Computed values

crystal & space group & system & experiment & functional & remark & result \\
\hline
SnCa3Se4 & Cmmm & - & - & LDA & - & computed maximum gap around the Fermi energy 1.789 eV; computed HOMO-LUMO energy gap ΔE_HL 1.789 eV \\
FeSbSe & P21/c & (010) surface, 9.0 Å film & - & HISS & - & ionization potential 4.81 eV \\
SnSi6C7 & R3 & neutral interstitial C, cell size N_atoms = 28 & - & WC & - & computed maximum gap around the Fermi energy 1.058 eV; computed HOMO-LUMO energy gap ΔE_HL 0.000 eV \\
Zn2AuPd6 & Fmmm & (001) slab, slab thickness = 12.0 Å & - & HSE06 & doubtful: it includes the strain energy of another functional's geometry & specific surface energy 1.46 J/m^2 \\
Pb2SeTe & C2/m & - & PbSe0.5Te0.5 (alloy, Fm-3m): band gap = 0.3 eV (300 K, optical gap) & HSE06 & - & computed minimum direct band gap 0.982 eV \\
CrTl2AgCl6 & C2/m & - & - & PBEsol & doubtful & hole effective mass (harmonic mean over directions) 2.016 mₑ \\
SnCuSbSe3 & P21/m & - & - & HISS & - & computed energy band gap 0.80 eV \\
Al2GaN3 & Cc & - & - & r²SCAN & - & V/N 10.7 Å³/atom \\